First-principles data

| compound | symmetry | system | theory | remark | result | experiment |
|---|---|---|---|---|---|---|
| O1-lithium titanium disulfide | - | - | DFT (r2SCAN) | - | volume 15.9 Å³/atom | volume = 16.03 Å³/atom (diffraction) |
| LiN3 (lithium azide) | R-3m | - | DFT-PBEsol | doubtful: the cell is unstable against strain in DFT | elastic constant C11 58.29 GPa; elastic constant C12 19.12 GPa; elastic constant C13 17.55 GPa; elastic constant C33 165.7 GPa; elastic constant C44 -15.61 GPa | - |
| zinc-blende InP | F-43m | -1.5% biaxial strain in the (001) plane, other dimensions held | PBE+D3(BJ) | - | theoretical smallest direct gap 0.840 eV | unstrained InP (F-43m): band gap = 1.35 eV (300 K) |
| B2 Ga1 N2 P1 | I-4m2 | - | HSE06@PBE | - | theoretical band gap 1.82 eV | - |
| Al4 P3 Sb1 | P-43m | - | LDA (VWN) | - | theoretical band gap 0.45 eV | - |
| MgO (magnesia) | - | [110], [001] shear strain component = +3% | DFT-PBE | - | theoretical smallest direct gap 4.380 eV | unstrained MgO (Fm-3m): band gap = 7.7 eV (direct, optical) |
| AlB2-type tantalum diboride | - | ε_biax = -3% in the (11-20) plane | WC | - | density of states within about 0.2 eV of the Fermi level 0.299 states/eV per atom; mean Fermi velocity 9.207 10⁵ m/s | - |
| Ga1 N3 Sc2 | I4/mmm | -3% uniaxial deformation along [001] | mBJ | - | electron effective mass 0.41 m_e | - |
| Al (aluminium) | - | under 10 GPa | DFT-PBEsol | - | volume 14.7 Å³/atom | Al (Fm-3m) at ambient pressure: volume = 16.60 Å³/atom (diffraction) |
| cubic strontium dichloride | - | - | DFT (LDA) | - | volume 26.5 Å³/atom | volume = 28.23 Å³/atom (diffraction) |
| Cd2ZnGe | F-43m | - | BLYP | - | density of states within about 0.2 eV of the Fermi level 0.419 states/eV per atom; mean Fermi velocity 8.554 10⁵ m/s | - |
| cubic lithium sulphide | - | - | DFT-PBEsol | without LO-TO splitting | highest zone-center phonon 385 cm-1 | highest zone-centre phonon = 373 cm⁻¹ (powder, Raman spectroscopy) |
| Ga (elemental gallium) | Cmce | under 20 GPa | DFT (r2SCAN) | without LO-TO splitting | highest zone-center phonon 321 cm-1 | Ga (Cmce) at ambient pressure: highest zone-centre phonon = 246 cm⁻¹ (Raman scattering) |
| antifluorite disodium oxide | - | - | PET-MAD-S 1.6+D3(BJ) (machine-learned potential) | - | volume 13.4 Å³/atom | volume = 14.25 Å³/atom (diffraction) |
| c-boron nitride | - | under 4 GPa | DFT-PBEsol | - | lattice constant a 3.595 Å; density 3.548 g/cm³; mean distance to the nearest neighbour 1.557 Å; shortest distance from N to its first shell of neighbours 1.557 Å; longest distance from N to its first shell of neighbours 1.557 Å; change in volume -1.012 % | BN (cubic (cBN), F-43m) at ambient pressure: density = 3.43 g/cm³ (293 K); BN (cubic (fcc), F-43m) at ambient pressure: a = 3.615 Å |
| MgAl2GeN4 | I-4 | - | PET-OMAD-S (machine-learned potential) | without LO-TO splitting | highest zone-center phonon 704 cm-1 | - |
| Au1 Cu1 Pd2 Sn2 | P-3m1 | - | PET-MAD-S 1.6 (machine-learned potential) | - | lowest optical phonon at the zone centre (negative if imaginary) 28.60 cm⁻¹ | - |
| infinite-layer CaCuO2 | - | ε_biax = +1% in the (100) plane | PBE+D3(BJ) | - | density of states within about 0.2 eV of the Fermi level 0.180 states/eV per atom; mean Fermi velocity 6.572 10⁵ m/s; energy relative to the unstrained cell 1.109 meV/atom | - |
| Mg1 Se2 Zn1 | P3m1 | ε_biax = +2% in the (0001) plane | HSE06@PBE | - | theoretical smallest direct gap 2.420 eV | - |
| NiAs-type SnCu | P63/mmc | ε_biax = +1.2% in the (0001) plane | DFT-PBEsol | - | lattice constant a 4.172 Å; lattice constant c 4.941 Å; density 8.128 g/cm³; mean distance to the nearest neighbour 2.589 Å; shortest distance from Sn to its first shell of neighbours 2.707 Å; longest distance from Sn to its first shell of neighbours 2.707 Å | unstrained SnCu (NiAs type, P63/mmc): a = 4.198, c = 5.096 Å (298 K) |
| Pt | Fm-3m | at 5 GPa | DFT-PBEsol | - | lattice constant a 3.895 Å; density 21.93 g/cm³; mean distance to the nearest neighbour 2.754 Å; shortest distance from Pt to its first shell of neighbours 2.754 Å; longest distance from Pt to its first shell of neighbours 2.754 Å; change in volume -1.641 % | Pt (cubic, Fm-3m) at ambient pressure: a = 3.924 Å; Pt (fc cubic, Fm-3m) at ambient pressure: density = 21.5 g/cm³ (293 K) |
| Ba1 Cu2 Se2 | I4/mmm | - | DFT (r2SCAN) | - | density 6.519 g/cm³; mean distance to the nearest neighbour 2.680 Å; lattice constant a 4.040 Å; lattice constant c 13.18 Å; mean distance from the Se site to its 4 nearest neighbours 2.503 Å | a = 4.04 Å |
| rutile GeO2 | P42/mnm | started as Pnnm | WC+SOC | - | theoretical band gap 1.53 eV | optical gap = 5.35 eV (rutile, direct-allowed transition) |
| rock-salt zirconium mononitride | Fm-3m | under 4 GPa | DFT-PBEsol | - | electron-phonon coupling constant λ 0.670; electrons' mean free path at 300 K 6.434 nm | ZrN (Fm-3m) at ambient pressure: electron–phonon coupling constant = 0.6266 (by McMillan's formula) |